First-principles data

compound; symmetry; measured; functional; result
LaSbTe3; Pnma; -; rev-vdW-DF2; calculated direct band gap 0.37 eV
lead metastannate; R3̄, rhombohedral; PbSnO3 (Fd-3m): band gap = 2.8 eV (powder, UV-vis diffuse reflectance); HSE06 hybrid DFT; calculated direct band gap 4.23 eV
CaCu₂GeTe₄; I4̄2m, tetragonal; -; HSE06 hybrid DFT; "calculated direct band gap 1.60 eV; ρ 5.09 g cm⁻³; E_compound − E_competing phases 82 meV/atom"
CdZnSb₄; F222, orthorhombic; -; HSE06 hybrid DFT; calculated direct band gap 0.57 eV
Rb2HfO3; P21/m; -; r2SCAN0; "calculated direct band gap 5.32 eV; ρ 4.67 g cm⁻³; E_compound − E_competing phases 127 meV/atom"
chalcopyrite MgSnAs2; I-42d; -; HSE06 hybrid DFT; "calculated direct band gap 1.30 eV; calculated band gap with SOC 1.21 eV"
TlScSe₂; R3̄m, rhombohedral; -; HSE06 hybrid DFT; "calculated direct band gap 1.95 eV; calculated band gap with SOC 0.89 eV"
LiCuBeSiS₄; I4̄, tetragonal; -; HSE06 hybrid DFT; "calculated direct band gap 3.53 eV; ρ 2.85 g cm⁻³; E_compound − E_competing phases -1 meV/atom"
Sr₂HgS₃; I4/mmm, tetragonal; -; HSE06 hybrid DFT; calculated direct band gap 1.59 eV
anatase-type SnO2; I41/amd; "SnO2 (cassiterite, P42/mnm): density = 7.02 g/cm³ (specific gravity); SnO2 (rutile, P42/mnm): band gap = 3.8 eV (powder, UV-vis-NIR diffuse reflectance)"; HSE06 hybrid DFT; "calculated direct band gap 3.95 eV; ρ 6.17 g cm⁻³; E_compound − E_competing phases 67 meV/atom"
Bi₂TeSe₂; P3̄m1, trigonal; Bi2TeSe2 (alloy, R-3m): band gap = 0.25 eV (ARPES at 10-80 K); HSE06 hybrid DFT; calculated direct band gap 1.50 eV
ZnAlSbTe; Pmm2, orthorhombic; -; HSE06 hybrid DFT; calculated direct band gap 1.54 eV